{"formula": "WMoS4", "sg": "R3m", "case": "(0001)-plane biaxial strain: +2.4%, cell clamped out of plane", "xc": "DFT (LDA)", "calculated minimum direct band gap [eV]": 1.342, "measured": "unstrained Mo0.5W0.5S2 (alloy, P63/mmc): smallest direct gap 1.86 eV (300 K, A exciton transition energy, exciton binding not added)"}
{"formula": "zincblende CuCl", "sg": "F-43m", "case": "biaxial ε∥ = -0.75%, (110) plane", "xc": "DFT-HSE06", "calculated minimum direct band gap [eV]": 2.343, "measured": "unstrained CuCl (F-43m): band gap 3.4 eV"}
{"formula": "WMoO6", "case": "two-dimensional (2D) nanosheet, uniaxial strain εxx = +0.5%, x ∥ shortest lattice vector", "xc": "rev-vdW-DF2", "calculated minimum direct band gap [eV]": 1.980}
{"formula": "AlN", "case": "two-dimensional (2D) nanosheet", "xc": "HSE06@PBE", "calculated minimum direct band gap [eV]": 4.874}
{"formula": "Ti2N2ClBr", "sg": "Pmm2", "case": "biaxial ε∥ = +1.5%, (001) plane", "xc": "GW (G0W0 from PBEsol)", "calculated minimum direct band gap [eV]": 1.543}
{"formula": "HfZrO4", "sg": "P-4m2", "case": "-0.8% uniaxial strain along [001]", "xc": "SCAN", "calculated minimum direct band gap [eV]": 4.833}
{"formula": "WMoSe2Te2", "sg": "P3m1", "xc": "GW (G0W0 from PBE)", "calculated minimum direct band gap [eV]": 1.531}
{"formula": "Ga5P2As3", "sg": "Imm2", "case": "+1% [010] uniaxial strain", "xc": "HSE06@PBE", "calculated minimum direct band gap [eV]": 1.735, "measured": "unstrained GaAs0.6P0.4 (alloy, F-43m): band gap 1.91 eV (300 K)"}
{"formula": "Cs2Rb2Cl3Br", "sg": "P4mm", "case": "biaxial ε∥ = +1.6%, (100) plane", "xc": "B3LYP", "calculated minimum direct band gap [eV]": 6.061}
{"formula": "WMoS3Se", "case": "two-dimensional (2D) nanosheet", "xc": "DFT-PBEsol", "calculated minimum direct band gap [eV]": 1.806}
{"formula": "AgAlPt2F12", "sg": "P-1", "xc": "WC", "calculated minimum direct band gap [eV]": 1.468}
{"formula": "TiSSe", "case": "two-dimensional (2D) nanosheet", "xc": "HSEsol", "calculated minimum direct band gap [eV]": 1.618}
{"formula": "α-quartz SiO2", "xc": "HSE06@PBE", "calculated minimum direct band gap [eV]": 7.880, "measured": "SiO2 (P42/mnm): optical gap 8.75 eV (single crystal, 290 K, optical absorption threshold)"}
{"formula": "Y2Ga2AlInN6", "sg": "P1", "case": "+0.75% [001] uniaxial strain", "xc": "DFT (LDA)", "calculated minimum direct band gap [eV]": 2.381}
{"formula": "TiO2", "sg": "P4_2/nmc", "case": "at the lattice parameters of HfO2", "xc": "PBE0", "calculated minimum direct band gap [eV]": 4.347, "measured": "unstrained TiO2 (anatase, I41/amd): smallest direct gap 3.5 eV"}
{"formula": "GaAlN2", "sg": "P3m1", "xc": "DFT-PBEsol", "calculated minimum direct band gap [eV]": 2.839}